First-principles data

CdInLiSe3 (space group Cm) by HSE06 hybrid DFT => cell length a 14.11 Å, b lattice parameter 4.237 Å, unit-cell edge length c 6.027 Å, ρ_calc 4.799 g/cc, nearest-neighbor distance averaged over all atoms 2.562 Å, lattice parameter β (conventional cell) 115.2 degrees
BaFe2LaO5 (space group P4/mmm), ISPIN = 1 by DFT (PBEsol) => cell length a 3.831 Å, unit-cell edge length c 7.488 Å, ρ_calc 7.072 g/cc, nearest-neighbor distance averaged over all atoms 2.060 Å
γ-germanium(II) telluride, at 1 gigapascals by r2SCAN+rVV10 => cell length a 11.81 Å, b lattice parameter 4.177 Å, unit-cell edge length c 4.177 Å, ρ_calc 6.454 g/cc, nearest-neighbor distance averaged over all atoms 2.951 Å, relative change in volume ΔV/V_0 -4.183 % [lab value: GeTe (R3m) at ambient pressure: density 6.2 g/cm³]
PtSSb (space group P2_13), at 4 gigapascals by r2SCAN meta-GGA => cell length a 6.174 Å, ρ_calc 9.848 g/cc, nearest-neighbor distance averaged over all atoms 2.523 Å, d_min(Sb–first shell) 2.517 Å, longest Sb bond length in the first coordination shell 2.618 Å, relative change in volume ΔV/V_0 -3.265 % [lab value: PtSSb (ullmannite-type cubic, P213) at ambient pressure: a = 6.174 Å (300 K, powder X-ray diffraction)]
C10H6S2 (space group P-1), at 1 GPa by HSE06+D3 => cell length a 5.662 Å, b lattice parameter 7.469 Å, unit-cell edge length c 9.424 Å, ρ_calc 1.632 g/cc, nearest-neighbor distance averaged over all atoms 1.219 Å, d_min(S–first shell) 1.716 Å
EuSrTi2O6 (space group I-42m) by DFT (PBEsol) => cell length a 5.456 Å, unit-cell edge length c 7.842 Å, ρ_calc 6.136 g/cc, nearest-neighbor distance averaged over all atoms 2.073 Å, d_min(Eu–first shell) 2.506 Å, longest Eu bond length in the first coordination shell 3.009 Å
F6MgMnRb2 (space group P4/mmm), ε_biax = +1.5% in the (001) plane by HSE06 hybrid DFT (remark: not the ground state) => cell length a 5.981 Å, unit-cell edge length c 4.138 Å, ρ_calc 4.085 g/cc, nearest-neighbor distance averaged over all atoms 2.233 Å, d_min(Mn–first shell) 2.069 Å, longest Mn bond length in the first coordination shell 2.188 Å
UCuAs2 (space group P4/nmm) by DFT (PBEsol) => cell length a 3.905 Å, unit-cell edge length c 9.324 Å, ρ_calc 10.54 g/cc, nearest-neighbor distance averaged over all atoms 2.667 Å [lab value: density 10.04 g/cm³ (tetragonal)]